## monoclinic YScTa$_{2}$O$_{8}$ (P2), +1.6% strain along the [010] axis, no transverse cell relaxation
DFT (PBEsol) results
remark: doubtful
hole eff. mass (directional harmonic avg.): 2.961 m_e

## rhombohedral In$_{4}$PAsSb$_{2}$ (R3m), biaxially strained by -1.5% in the (0001) plane
PET-MAD-S 1.6 (machine-learned potential) results
atomic volume: 30 Å³ per atom

## hexagonal LiZnC$_{12}$ (P6/mmm)
PET-MAD-S 1.6 (machine-learned potential) results
heat of formation: 0.0 eV atom⁻¹

## tetragonal ZrCrN$_{2}$ (P4/mmm)
DFT (PBEsol) results
bulk modulus B: 246 GPa

## Ge3Si2 (R3m)
DFT-LDA results
hole eff. mass (directional harmonic avg.): 0.072 m_e

## orthorhombic CdZn$_{2}$S$_{2}$Te (Imm2)
DFT (PBE) results
polycrystalline shear wave velocity: 2.123 km/s
Debye temperature Θ$_{D}$ from the average sound velocity: 242.4 K

## orthorhombic SrTiO$_{3}$ (Amm2), biaxially strained by +2% in the (010) plane
DFT (PBE) results
lattice parameter a: 4.009 angstrom
cell length b: 5.541 angstrom
unit-cell edge length c: 5.724 angstrom
density: 4.793 g/cm^3
nearest-neighbor distance averaged over all atoms: 2.057 angstrom
minimum distance from Sr to its nearest neighbors: 2.682 angstrom
experiment: unstrained SrTiO3 (perovskite, Pm-3m): density 5.12 g/cm³ (from unit-cell volume)

## orthorhombic ordered W$_{0.5}$Mo$_{0.5}$O$_{3}$ (Imma), biaxially strained by -1.5% in the (001) plane
HSE06@PBE results
computed band gap: 1.8 eV

## K2NaV3F12 (R-3m)
PBE+U results
lattice parameter a: 7.616 angstrom
unit-cell edge length c: 17.77 angstrom

## As2Se3 (P21/c)
revPBE+D3(BJ) results
remark: doubtful: it includes the strain energy of another functional's geometry
heat of formation: -0.1 eV atom⁻¹
experiment: formation enthalpy -85.9 kJ/mol, or -0.178 eV per atom (at 298 K, by fluorine combustion calorimetry)

## trigonal Pb$_{3}$HfZr$_{2}$O$_{9}$ (P3m1)
r2SCAN meta-GGA results
hole eff. mass (directional harmonic avg.): 0.869 m_e

## PtS2 (P-3m1), +2% biaxial strain in the (0001) plane, other dimensions held
rVV10 results
lowest zone-centre optic mode frequency (negative when imaginary): 263.7 cm^-1

## KRbCd2F6 (Fm-3m)
PET-OMat-S (machine-learned potential) results
lowest zone-centre optic mode frequency (negative when imaginary): -81.92 cm^-1

## trigonal AgAlS$_{2}$ (P3m1)
GW (G0W0@PBE) results
computed min. direct gap: 2.921 eV
experiment: AgAlS2 (I-42d): band gap 3.13 eV (single crystal, room-temperature gap)

## tetragonal BaSrHf2O6 (P4/mmm), -1.5% biaxial strain in the (001) plane
DFT (PBEsol) results
lattice parameter a: 4.059 angstrom
unit-cell edge length c: 8.299 angstrom
density: 8.233 g/cm^3
nearest-neighbor distance averaged over all atoms: 2.206 angstrom
minimum distance from Ba to its nearest neighbors: 2.870 angstrom
longest Ba bond length in the first coordination shell: 2.939 angstrom

## tetragonal CdSn$_{2}$ZnO$_{4}$ (I4mm)
PBE+D3(BJ) results
remark: doubtful
hole eff. mass (directional harmonic avg.): 0.986 m_e

## orthorhombic ZrMoCSn (Pmm2)
PET-OMAD-S (machine-learned potential) results
atomic volume: 19 Å³ per atom

## monoclinic TiSn$_{3}$S$_{6}$Se$_{2}$ (Cm)
PET-MAD-S 1.6+D3(BJ) (machine-learned potential) results
bulk modulus B: 47 GPa

## rhombohedral ordered Ga$_{1.5}$Al$_{0.5}$O$_{3}$ (R32), R32 configuration, 38% heteroatomic pairs
revPBE results
remark: doubtful: it includes the strain energy of another functional's geometry
energy relative to the R3 ordering: 0.611 meV per atom

## trigonal ScGaAl$_{2}$N$_{4}$ (P3m1)
PET-OMat-S (machine-learned potential) results
atomic volume: 12 Å³ per atom

## hexagonal Ta$_{5}$Si$_{3}$ (P6$_{3}$/mcm)
r2SCAN meta-GGA results
atomic volume: 16 Å³ per atom
experiment: Ta5Si3 (I4/mcm): volume 15.44 Å³/atom (diffraction)

## cubic FeIrMn$_{2}$ (Fm$\bar{3}$m), uniaxial [001] strain of +0.5%
MS2 results
computed band gap: 0.0 eV

## trigonal W$_{3}$MoS$_{4}$Te$_{4}$ (P3m1), biaxially strained by +2% in the (0001) plane
WC results
computed band gap: 0.0 eV

## tetragonal HCrO$_{2}$ (I4/m)
r²SCAN+rVV10 results
highest spin moment of any atom: 2.900 μ_B